Simulation summary

| crystal | space group | system | theory | remark | result | measured |
|---|---|---|---|---|---|---|
| rubidium niobium oxide (RbNbO3) | R3m | fixed KNbO3 cell | MN15 | - | calculated Eg (direct) 6.144 eV | - |
| C15H10O2 | P-1 | at 0.5 gigapascals | DD-r²SCANH | - | calculated Eg (direct) 3.390 eV | - |
| BiN2F5 | Immm | biaxially strained by +3% in the (100) plane | HSE06+D3 | - | calculated Eg (direct) 4.691 eV; strain energy -0.548 meV atom⁻¹; average in-plane stress (σxx + σyy)/2 (tensile > 0) 0.353 GPa | - |
| ordered Cd0.5Hg0.5S | Pna2_1 | biaxially strained by -0.75% in the (001) plane | HSE06 hybrid DFT | - | calculated Eg (direct) 1.283 eV; reciprocal of the direction-averaged inverse hole effective mass 0.313 m0; strain energy 0.898 meV atom⁻¹; average in-plane stress (σxx + σyy)/2 (tensile > 0) -0.745 GPa | - |
| Na8Mo2N4SO3 | P1 | at 7.5 gigapascals | DFT (PBEsol) | - | calculated Eg (direct) 2.515 eV | - |
| K2HgSiTe4 | I-42m | under uniaxial strain of +0.75% in the [001] direction | HSE06 hybrid DFT | - | calculated Eg (direct) 1.700 eV; strain energy 0.277 meV atom⁻¹; σ_uniaxial (tensile > 0) 0.372 GPa | - |
| β-GaS | - | [11-20], [1-100] shear strain component = +4.5% | TASK | - | calculated Eg (direct) 3.129 eV | unstrained GaS (P63/mmc): smallest direct gap 3.05 eV |
| Li6PO5I | F-43m | - | DFT (PBEsol) | - | calculated Eg (direct) 5.276 eV | - |
| magnesium zinc oxide (MgZn5O6) | C222 | biaxially strained by -1.6% in the (010) plane | HSE06+D3(BJ) | - | calculated Eg (direct) 2.785 eV | - |
| calcium palladium selenide (Ca4PdSe6) | R-3c | - | DFT-LDA | doubtful: the gap is so narrow that the bands may be crossed or inverted | calculated Eg (direct) 0.190 eV | - |
| ordered In0.4Ga0.6N | R3m | under uniaxial strain of +1% in the [11-20] direction | r2SCAN meta-GGA | - | calculated Eg (direct) 0.487 eV | In0.4Ga0.6N (alloy, P63mc): band gap 2.05 eV (film, optical transmission) |
| Zn2Hg2SSe3 | P3m1 | biaxially strained by +0.8% in the (0001) plane | B3PW91 | - | calculated Eg (direct) 1.112 eV | - |